DFT results

Calculations on MnVSe3 (P2_1/m, no. 11) (+1.5% (001) biaxial strain) with HSE12s yield a computed band gap of 0.00 eV.

Calculations on anti-CdCl2-type Y2C (+1.5% (10-10) biaxial strain) with SevenNet-l3i5 (machine-learned potential) yield a volume of 23.7 Å³/atom. As measured, unstrained Y2C (R-3m) has a volume of 22.71 Å³/atom (diffraction).

With PET-MAD-S 1.6 (machine-learned potential), we obtain for MgPb3Se2Te2 (Cmm2, no. 35) (remark: without LO-TO splitting) a highest zone-center phonon of 251 cm-1.

Calculations on NaBaLaBr6 (P3, no. 143) (-1% (0001) biaxial strain) with M08-HX yield a computed band gap of 7.29 eV.

With r2SCAN, we obtain for Fe2CrCSn (P4/mmm, no. 123) an elastic constant C13 of 45.15 GPa, an elastic constant C33 of 252.3 GPa, an elastic constant C44 of 19.00 GPa, a largest spin moment on one atom of 2.181 μB and a Poisson's ratio (Hill average) of 0.324.

Calculations on Na2HgSnSSe3 (Cm, no. 8) with PBEsol0 yield a computed smallest direct gap of 2.196 eV.

With MACE-MPA-0 (machine-learned potential), we obtain for Ti4N (Cmce, no. 64) a volume of 14.5 Å³/atom.

With HSE06, we obtain for Sr2CN2F2 (P-3m1, no. 164) a computed band gap of 4.98 eV.